With PBE, we obtain for the GdEuO2(11-20) surface (R3m) (5.7 Å thick layer) (remark: doubtful) a N(E) within ~0.2 eV of EF of 0.650 states/eV per atom and a spin polarisation in the vicinity of the Fermi level of 44.55 %.
With revPBE, we obtain for the PtGe2(010) surface (Pnnm) (9.3 Å thick layer) a N(E) within ~0.2 eV of EF of 0.580 states/eV per atom.
Calculations on TaWS4 (Pm) with r2SCAN+D3(BJ) yield a N(E) within ~0.2 eV of EF of 0.361 states/eV per atom.
With PBE, we obtain for the CoB(010) surface (Cmcm) (14.3 Å thick layer) a N(E) within ~0.2 eV of EF of 0.495 states/eV per atom.
Calculations on the Li2GaPTe(110) surface (P4/mmm) (7.7 Å thick layer) with r²SCAN yield a N(E) within ~0.2 eV of EF of 0.373 states/eV per atom.
With PBEsol, we obtain for MnFe5 (P2/m) a N(E) within ~0.2 eV of EF of 1.039 states/eV per atom, a spin polarisation in the vicinity of the Fermi level of 45.01 % and a largest atomic spin magnetic moment of 2.202 Bohr magnetons.
With PBEsol, we obtain for MnP (Pnma) a N(E) within ~0.2 eV of EF of 0.633 states/eV per atom, a spin polarisation in the vicinity of the Fermi level of -25.74 % and a largest atomic spin magnetic moment of 1.314 Bohr magnetons. Measurements on it find an ordered moment of 1.3 μB (for Mn).
With PBE, we obtain for the anti-ThCr2Si2-type La2BiO2(101) surface (7.7 Å thick layer) a N(E) within ~0.2 eV of EF of 0.339 states/eV per atom.
Calculations on TaWMo2 (Cmm2) with PW91 yield a N(E) within ~0.2 eV of EF of 0.448 states/eV per atom and an average Fermi velocity of 6.878 10⁵ m/s.
With RPBE, we obtain for the Ni2SeS(11-20) surface (P-6m2) (5.4 Å thick layer) a N(E) within ~0.2 eV of EF of 0.837 states/eV per atom.
With r²SCAN, we obtain for the Sc2Co(101) surface (I4/mcm) (8.4 Å thick layer) a N(E) within ~0.2 eV of EF of 1.083 states/eV per atom.
With r2SCAN+rVV10, we obtain for NbPS (Immm) a N(E) within ~0.2 eV of EF of 0.591 states/eV per atom.
Calculations on the IrTe2(010) surface (C2/m) (8.0 Å thick layer) with r²SCAN yield a N(E) within ~0.2 eV of EF of 0.424 states/eV per atom.
With PBE, we obtain for the VWSi4(010) surface (Cmmm) (3.9 Å thick layer) a N(E) within ~0.2 eV of EF of 1.175 states/eV per atom.
Calculations on NbMo (Cmmm) with optB88-vdW yield a N(E) within ~0.2 eV of EF of 0.624 states/eV per atom and an average Fermi velocity of 7.619 10⁵ m/s.
Calculations on the LaSbTe(100) surface (P4/nmm) (6.6 Å thick layer) with LDA (remark: doubtful) yield a N(E) within ~0.2 eV of EF of 0.846 states/eV per atom.
With PBEsol, we obtain for the VNiSi(110) surface (F-43m) (9.6 Å thick layer) (remark: doubtful) a N(E) within ~0.2 eV of EF of 0.749 states/eV per atom.
Calculations on the Nb3CN2(010) surface (Amm2) (13.7 Å thick layer) with r²SCAN yield a N(E) within ~0.2 eV of EF of 0.405 states/eV per atom.
With optB88-vdW, we obtain for the NiMoP2(10-10) surface (P63/mmc) (14.5 Å thick layer) a N(E) within ~0.2 eV of EF of 0.449 states/eV per atom.
Calculations on a film with its surfaces parallel to the (100) planes of PdSn (~9 Å thick, outermost Sn replaced by Si) with PBE yield a N(E) within ~0.2 eV of EF of 0.462 states/eV per atom.
Calculations on the TaNbC2(010) surface (R-3m) (6.3 Å thick layer) with PBEsol yield a N(E) within ~0.2 eV of EF of 0.415 states/eV per atom.
Calculations on the (101) surface of ThCr2Si2-type SrCo2P2 (I4/mmm) (7.1 Å film) with PBE yield a N(E) within ~0.2 eV of EF of 0.536 states/eV per atom.
With BLYP, we obtain for the PdNiGe2(010) surface (P21/m) (7.0 Å thick layer) (remark: doubtful) a N(E) within ~0.2 eV of EF of 0.425 states/eV per atom.
With r2SCAN+SOC, we obtain for Sr4In2PN (Amm2) a N(E) within ~0.2 eV of EF of 0.461 states/eV per atom.